DFT results

PBEsol predicts that tetragonal Nb3VMo4 (space group P4/mmm) has an atomic volume of 15.7 Å^3/atom.
rVV10 gives monoclinic SbPTeSe2 (space group Cm) (with the lattice vectors of SbAsTeSe2) (remark: without LO-TO splitting) a highest Γ-point phonon frequency of 311 cm-1.
B1WC predicts that Zn2PN3 (space group Cmc21) (+1% biaxial strain in the (010) plane) has a computed energy band gap of 3.93 eV. When unstrained Zn2PN3 (Cmc21) is measured, the band gap is 3.7 eV (powder, diffuse reflectance).
rVV10 gives trigonal ZrSn2Te6 (space group P-31m) a crystallographic density D_x of 6.097 g/cm^3, a mean NN distance of 2.976 Å, an a of 7.533 Å, a c lattice constant of 6.065 Å and an average Sn-site bond length (6 nearest neighbors) of 3.096 Å.
PBEsol+U gives rhombohedral BeHg4S4Te (space group R3m) an atomic volume of 24.8 Å^3/atom.
r2SCAN-L gives trigonal Mg2GeO4 (space group P-3m1) a CBM effective mass of 0.41 m_0.
PBEsol0 predicts that trigonal FrAu3S2 (space group P-3m1) has a computed lowest direct bandgap of 3.781 eV.
r²SCAN predicts that trigonal HfTi2O6 (space group P-31m) has a crystallographic density D_x of 6.236 g/cm^3, a mean NN distance of 1.971 Å, an a of 5.011 Å, a c lattice constant of 4.534 Å and an average Ti-site bond length (6 nearest neighbors) of 1.955 Å.